First-principles data

- rammelsbergite (NiAs2) in Pnnm: SevenNet-l3i5 (machine-learned potential) mean atomic volume 17 Å^3/atom [experiment: volume = 16.29 Å³/atom (diffraction)]
- VZn3 intermetallic in Pm-3m: r2SCAN mean atomic volume 14 Å^3/atom [experiment: volume = 14.24 Å³/atom (diffraction)]
- erbium cobalt carbide (Er3Co13C2) in P6/mmm: PBE mean atomic volume 12 Å^3/atom
- lutetium nickel phosphide (LuNiP) in F-43m: r2SCAN mean atomic volume 17 Å^3/atom
- stannite SnMnCu2S4 in I-42m: PBE mean atomic volume 21 Å^3/atom
- copper magnesium arsenide (CuMg4As3) in P-6m2: PBE mean atomic volume 22 Å^3/atom
- Ge2SSe3 in P3m1: PBE+D3(BJ) mean atomic volume 22 Å^3/atom
- In3SbP2 in I-4m2: WC mean atomic volume 29 Å^3/atom
- rubidium lutetium oxide (RbLuO2) in R-3m: PBE mean atomic volume 17 Å^3/atom [experiment: volume = 15.98 Å³/atom (diffraction)]
- argutite (GeO2), biaxial ε∥ = +2%, (001) plane: revTPSS mean atomic volume 10 Å^3/atom [experiment: unstrained GeO2 (P42/mnm): volume = 9.20 Å³/atom (diffraction)]
- Cu in Fm-3m: revPBE mean atomic volume 12 Å^3/atom [experiment: volume = 11.81 Å³/atom (diffraction)]
- ferroelectric orthorhombic HfO2: PBE mean atomic volume 11 Å^3/atom [experiment: HfO2 (P21/c): volume = 11.53 Å³/atom (diffraction)]
- indium gallium magnesium oxide (InGaMgO4) in R3m: LDA mean atomic volume 12 Å^3/atom
- cadmium zinc sulfide (CdZn3S4) in P-43m: PBEsol mean atomic volume 21 Å^3/atom
- Ge5Si in Imm2, -2% [100] uniaxial strain: LDA mean atomic volume 21 Å^3/atom
- ZnCdTeSe in I212121: MACE-MPA-0 (machine-learned potential) mean atomic volume 30 Å^3/atom
- CaCsIBr2 in P4/mmm: r2SCAN mean atomic volume 41 Å^3/atom
- MnP-type PtSi: MACE-MPA-0 (machine-learned potential) mean atomic volume 15 Å^3/atom [experiment: volume = 14.95 Å³/atom (diffraction)]
- magnesium cadmium zinc oxide (MgCd4Zn3O8) in Pm, -2.4% [001] uniaxial strain: SevenNet-0 (machine-learned potential) mean atomic volume 14 Å^3/atom
- TiZrGe2Si2 in F222, biaxial ε∥ = +1.5%, (001) plane: PBEsol mean atomic volume 16 Å^3/atom
- Pb5C4Ge in R3m, at 1.5 GPa: PBEsol mean atomic volume 20 Å^3/atom
- Pb2SnTiO6 in P4/mmm, at 6 GPa: PET-MAD-S 1.6 (machine-learned potential) mean atomic volume 12 Å^3/atom
- cadmium chromium selenide (CdCrSe2) in R3m: SevenNet-0 (machine-learned potential) mean atomic volume 27 Å^3/atom
- Hg5Se4Te in I-4m2: Stillinger-Weber (force field) mean atomic volume 29 Å^3/atom